| crystal | symmetry | functional | calculated bandgap [eV] | lab value |
|---|---|---|---|---|
| alpha-B2O3 | P3121 | HSE06 | 8.47 | band gap = 9.0 eV (α, hexagonal) |
| hexagonal GaTe | - | HSE06 | 0.95 | GaTe (P63/mmc): smallest direct gap = 1.45 eV (film, optical transmission) |
| Li2MgCdSb2 | P-4m2 | an optimally tuned hybrid with spin-orbit coupling | 1.55 | - |
| SbPO4 | P21/m | HSE06 | 5.46 | - |
| BiPdNbO5 | Pm | HSE06 | 2.40 | - |
| RbAuSe | Cmcm | DD-r2SCANH with spin-orbit coupling | 3.29 | - |
| chalcopyrite CaGeN2 | - | HSE06 | 4.06 | - |
| Cu(AsF6)F | Imma | HSE06 | 4.98 | - |
| KNa2AuO2 | Pnnm | r2SCAN | 2.57 | - |
| Pt2HfGa | I4/mmm | r2SCAN | 0.00 | - |
| Mg3GaH | Pm-3m | r2SCAN | 0.00 | - |
| antifluorite K2S | - | r2SCAN+rVV10 | 2.69 | - |